Computed values

ScInO₃ [#161] | PW91 | lowest ω_opt(Γ) (< 0 if imaginary) 130.9 cm⁻¹
Hf₅CO₄ [#166] | PBEsol | theoretical Eg 0.00 eV
trigonal tellurium [#154] | SevenNet-0 (machine-learned potential) (remark: doubtful: it relaxed to a cell whose proportions differ from the given one's by over 8%) | C44 10.46 GPa | polycrystalline Poisson's ratio ν (Hill average) 0.426 | longitudinal sound velocity vl (polycrystalline) 3.060 km s⁻¹ | transverse acoustic velocity vT in polycrystalline form 1.096 km s⁻¹ | Debye temperature from elastic wave velocities 115.9 K; vs experiment: C44 = 31.4 GPa (trigonal, adiabatic), Poisson's ratio = 0.33 (hexagonal), longitudinal speed of sound = 2610 m/s, transverse speed of sound = 1.41 km/s (polycrystal, 98% dense, ultrasonic pulse-echo), Debye temperature = 153 K (trigonal)
Ti₅CN₄ [#12], shear strain of +1.5% between the [001] and [010] directions | LAK | mean density of states in a window of roughly ±0.2 eV centred on EF 0.348 states/eV per atom
CuAu-ordered InGaSb₂ [#115], -3% (110) biaxial strain | PBE | lattice parameter along the a axis 4.538 angstrom | lattice parameter c 6.251 angstrom | ρ_calc 5.531 g/cm^3 | nearest-neighbor distance averaged over all atoms 2.726 angstrom | smallest first-neighbour distance of indium 2.818 angstrom | longest In–X distance (X = first-shell neighbor) 2.818 angstrom
Sn₃SiGe₄ [#8], +0.5% (001) biaxial strain | WC | E(ε) − E(0) 0.447 meV/atom | average in-plane stress (tensile positive) 0.514 GPa
TiPtTe4 [P2/m] | vdW-DF2 (remark: doubtful: it includes the strain energy of another functional's geometry) | E_form -0.24 eV per atom
AuCuSn8 [C222], -0.8% uniaxial strain along [010] | vdW-DF-cx | E(ε) − E(0) 0.220 meV/atom | uniaxial stress (+ tensile, − compressive) -0.401 GPa
BiInSe₃, atomically thin sheet | MACE-MPA-0 (machine-learned potential) (remark: without LO-TO splitting) | highest-frequency Γ mode without LO–TO splitting 217 cm⁻¹
HfSiC2 [P3m1] | PET-OMAD-S (machine-learned potential) | mean atomic volume 13.0 Å3/atom
WMoS₄, atomically thin sheet, both in-plane lattice constants changed by +2.25% | Stillinger-Weber (force field) | E(ε) − E(0) 12.20 meV/atom | average in-plane stress σ2D (+ tensile, − compressive) 2.910 N/m
Ba2HfO4 [I4/mmm], -1% uniaxial strain along [001] | PET-OMat-S (machine-learned potential) (remark: without LO-TO splitting) | highest-frequency Γ mode without LO–TO splitting 539 cm⁻¹